MgCd3Te3S in Cm, monoclinic | DFT (r2SCAN) | E_form: -0.76 eV/atom
Nb2CN in Pmma, orthorhombic | DFT (LDA) | electronic density of states near the Fermi level (within about 0.2 eV): 0.472 states/eV per atom
Pb4SSeTe2 in R3m, rhombohedral | DFT (LDA) | E_form: -0.32 eV/atom
Sr3GeN3 in R-3, rhombohedral | hybrid DFT (HSE06) | conduction-band effective mass: 0.84 m0
LaTi2Zn4 in I4/mmm, tetragonal | DFT (PBEsol) | min. optical phonon freq. at Γ (imag. as negative): 103.7 cm-1 | ρ_ph(300 K) in the ab plane: 35.28 μΩ cm | c-axis electron-phonon resistivity at 300 K: 15.30 μΩ cm | total EPC strength λ: 0.274 | electron mean free path λ (300 K): 5.881 nm
Ba3BrCl5 in Amm2, orthorhombic | DFT (PBEsol) | static dielectric constant: 12.3
Co2HfSi2 in I4/mmm, tetragonal, under 2 GPa | DFT (PBEsol) (remark: without LO-TO splitting) | highest Γ-point phonon frequency: 545 cm-1
chalcopyrite cadmium germanium diphosphide in I-42d, tetragonal, (110) biaxial strain, ε = -2% | MACE-MPA-0 (machine-learned potential) (remark: without LO-TO splitting) | highest Γ-point phonon frequency: 339 cm-1
MnGaAl2 in I4/mmm | LDA+SOC | electronic density of states near the Fermi level (within about 0.2 eV): 0.462 states/eV per atom | largest single-site spin moment (m_max): 1.840 Bohr magnetons | maximum absolute local orbital moment: 0.007 Bohr magnetons
BaLaPd2Sb2 in P-3m1, trigonal | PET-OMat-S (machine-learned potential) | E_form: -1.04 eV/atom
Ba2NbSnO6 in Fm-3m | hybrid DFT (HSE06) | volume: 14.8 Å^3/atom
Y2AgF8 in C2/m, monoclinic, cell parameters taken from La2AgF8 | DFT (PBEsol) (remark: without LO-TO splitting) | highest Γ-point phonon frequency: 406 cm-1
SrCdWMoO8 in I-4, tetragonal | PET-OMat-S (machine-learned potential) | Voigt–Reuss–Hill shear modulus: 20.07 GPa | polycrystalline Young's modulus (Hill): 55.15 GPa | stiffness matrix element C11: 118.5 GPa | stiffness matrix element C12: 53.37 GPa | stiffness matrix element C13: 53.20 GPa | stiffness matrix element C33: 101.9 GPa
Sn3PbF4Br4 in Cm, monoclinic | hybrid DFT (HSE06) (remark: doubtful: it includes the strain energy of another functional's geometry) | formation energy referenced to the P21/m phases of SnFBr and PbFBr: 1.510 meV per atom
In2Al2As3Sb in R3m, rhombohedral | DFT (PBEsol) | stiffness matrix element C44: 23.99 GPa | Poisson's ratio (Voigt–Reuss–Hill average): 0.296 | theoretical Vickers hardness (H_v, empirical model): 4.084 GPa | longitudinal sound velocity v_l (polycrystalline): 4.379 km s⁻¹ | polycrystalline transverse sound velocity: 2.358 km s⁻¹ | θ_D from the mean sound velocity: 261.6 K
InS (indium(II) sulfide) in Pnnm, orthorhombic | DFT (PBEsol) (remark: doubtful: it relaxed to a cell whose proportions differ from the given one's by over 8%) | volume: 22.9 Å^3/atom; vs experiment: volume 23.29 Å³/atom (diffraction)
Li2BaSrP2 in P-3m1, trigonal | DFT (PBEsol) (remark: doubtful) | static dielectric constant: 28.7
ZrSiC2 in P63mc, -0.75% biaxial strain in the (0001) plane | DFT (PBEsol) | strain energy per atom: 1.662 meV per atom | direction-averaged in-plane stress σ_ip (positive for tension): -2.547 GPa
wurtzite cadmium monosulfide | DFT (r2SCAN) | volume: 25.5 Å^3/atom; vs experiment: volume 25.12 Å³/atom (diffraction)
rutile vanadium(IV) oxide in P42/mnm, tetragonal | DFT (PBEsol) | min. optical phonon freq. at Γ (imag. as negative): -245.2 cm-1
Ni5PtB6 in Cm, monoclinic | DFT (PBEsol) | longitudinal sound velocity v_l (polycrystalline): 6.109 km s⁻¹ | polycrystalline transverse sound velocity: 3.047 km s⁻¹ | θ_D from the mean sound velocity: 488.1 K
Hf2N2O in C2/m, monoclinic | r2SCAN+D3(BJ) | volume: 13.4 Å^3/atom
LiZnSn in F-43m | hybrid DFT (HSE06) | min. optical phonon freq. at Γ (imag. as negative): 90.13 cm-1
CaSc2TiO6 in R3, rhombohedral | evGW@r2SCAN | computed minimum direct energy gap: 6.896 eV
tetragonal TaNi3, (100) biaxial strain, ε = +2.4% | r2SCAN-L | electronic density of states near the Fermi level (within about 0.2 eV): 0.396 states/eV per atom | average band velocity magnitude at E_F: 4.200 10⁵ m/s | strain energy per atom: 9.668 meV per atom | direction-averaged in-plane stress σ_ip (positive for tension): 5.550 GPa
MoPt2-type VPt2 in Immm, +2% biaxial strain in the (001) plane | hybrid DFT (HSE06) | electronic density of states near the Fermi level (within about 0.2 eV): 0.516 states/eV per atom | average band velocity magnitude at E_F: 6.236 10⁵ m/s | strain energy per atom: 16.58 meV per atom | direction-averaged in-plane stress σ_ip (positive for tension): 9.061 GPa
Fr2CsBiH2F4 in I4/mmm, tetragonal | r2SCAN+D3(BJ) | orientationally averaged effective hole mass (harmonic average): 0.662 m0
FeCo4Ge3 in P4/mmm, tetragonal | rev-vdW-DF2 | net magnetization: 0.81 μB per atom
MgZnS2 in Pna21, orthorhombic, (001) biaxial strain, ε = -0.5% | DFT (r2SCAN) | strain energy per atom: 0.410 meV per atom | direction-averaged in-plane stress σ_ip (positive for tension): -0.628 GPa
Na2BiInS4 in P2/m | SevenNet-0 (machine-learned potential) | E_form: -0.80 eV/atom
K2Cd2OSe2 in C2/m, monoclinic, (010)-plane biaxial strain: +3%, cell clamped out of plane | hybrid DFT (HSE06) | mean nearest-neighbor separation: 2.513 angstrom | min. O–1NN distance: 2.134 angstrom | first-shell O bond distance (max.): 2.134 angstrom
Pt3Ni2Cd in P4/mmm, tetragonal | vdW-DF-C09 (remark: doubtful: it includes the strain energy of another functional's geometry) | E_form: -0.15 eV/atom